melilite-type Ba2FeGe2O7, Ga_Ge center, site fraction 1/8 | r²SCAN | theoretical width of the largest electronic gap close to EF 1.666 eV | theoretical energy gap between occupied and unoccupied states 0.000 eV
monoclinic Ba2TiO4 | HSE06 | enthalpy of formation -3.13 eV atom⁻¹ [measured: formation enthalpy -2243 kJ/mol]
Mg2Al2Se3Te2 (P-3m1) | rVV10 | atomic volume 26.9 Å³ per atom
Mg2SiO4 (Fddd), (001) surface, 8.1 Å film | r²SCAN | ionization energy 7.05 eV
Zr4C3Si (P63/mmc), V_Si^{0} center, 64-atom cell, chemical potentials of the pure elements | PBEsol (remark: doubtful) | ΔEf 2.23 eV
ScClI2 (C2/m) | rVV10 (remark: without LO-TO splitting) | top zone-centre optical mode 291 cm-1
Sr2Zn3O5 (strontium zinc oxide) (Immm), (010) surface, 4.2-Å-thick slab | HSE06 | surface energy γ 0.69 J m⁻²
ZrNb2N3 (zirconium niobium nitride) (R32), C_i^{0} center, supercell of 48 atoms | r²SCAN | electronic DOS in a window of about ±0.4 eV centered on the Fermi energy 0.318 states/eV per atom
Mn3SiC (I4/mcm) | PBEsol (remark: doubtful) | electronic DOS in a window of about ±0.4 eV centered on the Fermi energy 0.683 states/eV per atom | spin polarisation near the Fermi level 3.79 % | largest local spin magnetic moment μ_spin 1.298 μ_B
intermetallic HfMnIrRh (F-43m), Rh_Mn^{0} center, supercell of 32 atoms | r²SCAN | electronic DOS in a window of about ±0.4 eV centered on the Fermi energy 0.363 states/eV per atom | spin polarisation near the Fermi level -8.31 % | total spin moment ms of the cell 36.18 μ_B | largest local spin magnetic moment μ_spin 4.149 μ_B
USeO5 (P21/m), S_O center (site 1 of 3), site fraction 1/20 | r²SCAN+D3(BJ) | substitution energy 2.60 eV
Rb2LiLuCl6 (rubidium lithium lutetium chloride) (Fm-3m), Se_Cl center, doped with 8.33% selenium | PBEsol | total spin moment ms of the cell 1 μ_B | largest local spin magnetic moment μ_spin 0.552 μ_B
intermetallic Ba2PtAl2 (R-3m), (11-20) surface, 6.4-Å-thick slab | PBEsol | theoretical Eg 0.00 eV
intermetallic YSc2Pd4In (R-3m), (10-10) surface, 6.7-Å-thick slab | MS-PBEl | work function φ 3.28 eV
BiGaO3 (bismuth gallium oxide) (Pmc21) | r²SCAN+rVV10 | atomic volume 12.6 Å³ per atom
intermetallic HfZrTa2Sn2 (Fmm2) | optPBE-vdW | electronic DOS in a window of about ±0.4 eV centered on the Fermi energy 0.602 states/eV per atom
Cd3HgS2Te2 (Amm2), Ag_Cd center (site 1 of 2), site fraction 1/12 | r²SCAN | theoretical width of the largest electronic gap close to EF 0.415 eV | theoretical energy gap between occupied and unoccupied states 0.000 eV
TiCr2 (Fd-3m), Sb substituting for Ti, 25% Sb | r²SCAN | unit-cell parameter a 6.847 Å | mean distance between the dopant and its 16 nearest neighbours 2.880 Å | lattice volume change on a per-atom basis 1.038 %
intermetallic Cu7Au (P-6m2) | r²SCAN | enthalpy of formation 0.01 eV atom⁻¹
Ca2La3Sn3 (P63/mcm) | vdW-DF-cx | electronic DOS in a window of about ±0.4 eV centered on the Fermi energy 0.570 states/eV per atom
intermetallic Mn2CoZn (F-43m), (110) surface, 4.0-Å-thick slab | PBEsol+DMFT | maximum PM-phase persistent d-shell moment 3.795 μ_B | largest equal-time local magnetic moment of any d shell 3.885 μ_B
intermetallic TaCuAl2 (P4/mmm), V_Al^{0} center, supercell of 32 atoms | PBEsol | electronic DOS in a window of about ±0.4 eV centered on the Fermi energy 0.336 states/eV per atom
intermetallic Zr2V3Ir (P63/mmc), neutral vanadium antisite on the Ir site, supercell of 36 atoms | PBEsol | electronic DOS in a window of about ±0.4 eV centered on the Fermi energy 1.136 states/eV per atom
intermetallic Ce4Cu3PtIn2 (Amm2) | PET-OMat-S (machine-learned potential) | K0 67 GPa
In2Al2As3Sb (P3m1), Bi_Sb center, site fraction 1/4 | r²SCAN | theoretical width of the largest electronic gap close to EF 0.432 eV | theoretical energy gap between occupied and unoccupied states 0.432 eV
Sc2GeTe (R3m) | LDA | electronic DOS in a window of about ±0.2 eV centered on the Fermi energy 0.302 states/eV per atom | mean magnitude of the group velocity on the Fermi surface 4.059 10⁵ m/s
intermetallic Ti2Ag (I4/mmm), Rh_Ag center, site fraction 1/9 | HSE06 | substitution energy -1.48 eV
Al5Se8 (aluminum selenide) (F-43m), (001) surface, 10.4-Å-thick slab | HISS | theoretical Eg 0.00 eV
Sr2Ni2SbAsN (P1) | r²SCAN | atomic volume 20.4 Å³ per atom
ZrIrSb (P-42m) | LAK (remark: doubtful: it includes the strain energy of another functional's geometry) | enthalpy of formation -0.81 eV atom⁻¹
PdZn5 (Amm2) | HSEsol+SOC | theoretical Eg 0.00 eV
Ag2In2GeO6 (C2/m), (110) surface, 9.4 Å film | HSE06 | theoretical Eg 1.92 eV